DFT results

* tetragonal GeSi4C4Sn (#82), -0.75% [001] uniaxial strain: PET-OMat-S+D3(BJ) (machine-learned potential) isotropic average of the lattice thermal conductivity tensor at 300 K 75.86 W/(m·K), κL perpendicular to c at 300 K 78.20 W/(m·K), c-axis lattice thermal conductivity at 300 K 71.19 W/(m·K), average κL at 300 K (isotopically pure) 86.30 W/(m·K)
* tetragonal CuTaGe (#139): GGA-PBEsol (remark: doubtful) direction-averaged ωp 3.165 eV, Drude ħω_p (ab-plane component) 3.284 eV, Drude ħω_p (c-axis component) 2.911 eV, out-of-plane (c-axis) ρλ product 30.74 10⁻¹⁶ Ω m²
* trigonal Ba3PbTa2O9 (#164): GGA-PBEsol directionally averaged hole effective mass (harmonic mean) 0.566 m_0, polycrystalline shear modulus in the Voigt-Reuss-Hill approximation 47.22 GPa, E_Hill 122.9 GPa, C11 194.5 GPa, C12 72.51 GPa
* triclinic MgZnSn2P3Sb (#1): HSE theoretical electronic band gap 1.23 eV
* trigonal Ti3NbAl2 (#164): HSE density of states N(E) averaged over approximately EF ± 0.2 eV 0.750 states/eV per atom
* tetragonal Ga2S3 (gallium(III) sulfide) (#109): GGA-PBEsol formation energy -0.68 eV per atom [measured: Ga2S3 (Cc): formation enthalpy = -516 kJ/mol, or -1.07 eV/atom (298 K, thermochemical tables)]
* orthorhombic YMoN3 (#26): PET-OMat-S+D3(BJ) (machine-learned potential) formation energy -1.06 eV per atom
* CdY2SiO6 (R-3): HSE (remark: without LO-TO splitting) highest phonon wavenumber at q = 0 (without LO–TO splitting) 743 1/cm
* trigonal SnGeSi (#164), (0001) plane strained biaxially by +4.5%, remaining dimensions unchanged: HSE density of states N(E) averaged over approximately EF ± 0.2 eV 0.035 states/eV per atom
* tetragonal BaAgSeF (#129): GGA-PBEsol (remark: without LO-TO splitting) highest phonon wavenumber at q = 0 (without LO–TO splitting) 265 1/cm
* hexagonal AuAg5 (#189): HSE theoretical electronic band gap 0.00 eV
* cubic BeO2 (beryllium peroxide) (#205), (001) plane strained biaxially by -1%: HSE theoretical lowest direct band-gap energy E_dir 6.898 eV
* orthorhombic Ta2NbIr (#40): PET-OMAD-S (machine-learned potential) formation energy -0.45 eV per atom
* monoclinic ScPO4 (scandium phosphate) (#14): DSH theoretical lowest direct band-gap energy E_dir 6.428 eV
* EuIrCuZn (R3m): GGA-PBEsol (remark: without LO-TO splitting) highest phonon wavenumber at q = 0 (without LO–TO splitting) 246 1/cm
* cubic Hf2MoAg (#225): SCAN volume per atom 18.3 A^3/atom
* orthorhombic MgZn2SeTe2 (#44), sheared by +6.75% between the [100] and [010] axes: GGA-PBEsol lowest optical phonon frequency at Γ (imaginary shown as negative) 53.31 1/cm, one-third of the trace of the high-frequency dielectric tensor 7.357, zero-frequency electronic refractive index (directional average) 2.712
* monoclinic BiPS2I2 (#6): N12 (remark: doubtful) one-third of the trace of the high-frequency dielectric tensor 9.944, zero-frequency electronic refractive index (directional average) 3.153
* orthorhombic MgGeAs2 (magnesium germanium arsenide) (#33): r²SCAN formation energy -0.36 eV per atom
* tetragonal Zr2Cu2GeSiSb2 (#115): r²SCAN volume per atom 18.5 A^3/atom
* SrHfSi2O7 (Cmcm): r2SCAN+D3(BJ) (remark: doubtful) directionally averaged hole effective mass (harmonic mean) 3.986 m_0
* Ca2Ga4Se3S5 (Pm): GGA-PBEsol aggregate shear-wave velocity VS 2.476 km s⁻¹, θD from elastic constants 289.8 K
* rhombohedral GaAl4PSb4 (#160), (0001) plane strained biaxially by +3%: r²SCAN out-of-plane strain ε⊥ for the (0001) orientation -1.401 %
* rhombohedral In5Al2As4P3 (#160): GGA-PBEsol (remark: doubtful: the gap is so narrow that the bands may be inverted) directionally averaged hole effective mass (harmonic mean) 0.091 m_0